First-principles data

cubic LaCaAuAg (space group F-43m, No. 216), in the SrCaAuAg lattice by r2SCAN meta-GGA → bulk resistivity at room temperature 28 uOhm cm
rhombohedral Ti3Mo3IrAl (space group R3, No. 146) by DFT (PBEsol) → bulk resistivity at room temperature 95 uOhm cm
cubic TaHfWMo (space group F-43m, No. 216) by DFT (PBEsol) → bulk resistivity at room temperature 11 uOhm cm
rhombohedral Hf2RhAl3 (space group R-3m, No. 166) by DFT (PBEsol) → bulk resistivity at room temperature 36 uOhm cm
Hf4AsGeN2 (space group P-6m2) by DFT (PBEsol) → bulk resistivity at room temperature 18 uOhm cm
CuNiGaAl (space group P4mm) by r2SCAN meta-GGA → bulk resistivity at room temperature 7 uOhm cm
ZrTaAlC (space group P-6m2) by r2SCAN meta-GGA → bulk resistivity at room temperature 40 uOhm cm
W2RuAl3 (space group P63/mmc) by r2SCAN meta-GGA → bulk resistivity at room temperature 35 uOhm cm
PtNiCuAl3 (space group P3m1), +2.4% uniaxial strain along [1-100], other dimensions held by r2SCAN meta-GGA → bulk resistivity at room temperature 10 uOhm cm
cubic CaInLaGa (space group F-43m, No. 216) by DFT (PBEsol) → bulk resistivity at room temperature 47 uOhm cm
cubic Hf3Rh (space group Fm-3m, No. 225) by r2SCAN meta-GGA (remark: doubtful: two programs disagree under PBEsol) → bulk resistivity at room temperature 46 uOhm cm
hexagonal AlYZn4 (space group P6/mmm, No. 191) by DFT (PBEsol) → bulk resistivity at room temperature 16 uOhm cm
SrMg2Si2 (space group I4/mmm) by DFT (PBEsol) → bulk resistivity at room temperature 35 uOhm cm
tetragonal NiAg3 (space group I4/mmm, No. 139) by DFT (PBEsol) → bulk resistivity at room temperature 3 uOhm cm
hexagonal CdHfZn4 (space group P6/mmm, No. 191) by DFT (PBEsol) → bulk resistivity at room temperature 12 uOhm cm
tetragonal PdCuIn4 (space group P4/mmm, No. 123) by r2SCAN meta-GGA → bulk resistivity at room temperature 6 uOhm cm
bcc tantalum metal by r2SCAN meta-GGA → bulk resistivity at room temperature 14 uOhm cm; vs lab value: resistivity 13.1 μΩ cm (293 K)
Sr2MgZn (space group P4mm) by DFT (PBEsol) → bulk resistivity at room temperature 39 uOhm cm
tetragonal TaNi6Sn (space group P4/mmm, No. 123) by r2SCAN meta-GGA → bulk resistivity at room temperature 38 uOhm cm
tetragonal LaRuIn5 (space group P4/mmm, No. 123) by DFT (PBEsol) → bulk resistivity at room temperature 17 uOhm cm
BaMg2PtAu (space group I4mm) by DFT (PBEsol) → bulk resistivity at room temperature 13 uOhm cm
YCuIn (space group C2/m) by r2SCAN meta-GGA → bulk resistivity at room temperature 32 uOhm cm
rhombohedral CdZr2N (space group R3m, No. 160) by r2SCAN meta-GGA → bulk resistivity at room temperature 32 uOhm cm
tetragonal ZnRuAs (space group P4/nmm, No. 129) by r2SCAN meta-GGA → bulk resistivity at room temperature 38 uOhm cm
hexagonal Ti6CuSn2 (space group P-62m, No. 189) by DFT (PBEsol) → bulk resistivity at room temperature 82 uOhm cm
monoclinic AgTe2S (space group Cm, No. 8) by r2SCAN meta-GGA (remark: doubtful) → bulk resistivity at room temperature 183 uOhm cm
rhombohedral Ti2AlN (space group R-3m, No. 166) by DFT (PBEsol) → bulk resistivity at room temperature 21 uOhm cm; vs lab value: Ti2AlN (P63/mmc): resistivity 39 μΩ cm (295 K)
tetragonal MgSc2ZrO (space group P4/mmm, No. 123) by r2SCAN meta-GGA → bulk resistivity at room temperature 34 uOhm cm
TaPdSi (space group P-62m) by DFT (PBEsol) (remark: doubtful) → bulk resistivity at room temperature 198 uOhm cm
tetragonal RbIn4 (space group I4/mmm, No. 139) by DFT (PBEsol) → bulk resistivity at room temperature 21 uOhm cm
rhombohedral CuAl4Si (space group R-3m, No. 166) by r2SCAN meta-GGA → bulk resistivity at room temperature 13 uOhm cm
tetragonal AuIn2 (space group P4/mmm, No. 123) by r2SCAN meta-GGA → bulk resistivity at room temperature 20 uOhm cm; vs lab value: AuIn2 (Fm-3m): resistivity 6.3 μΩ cm (273 K)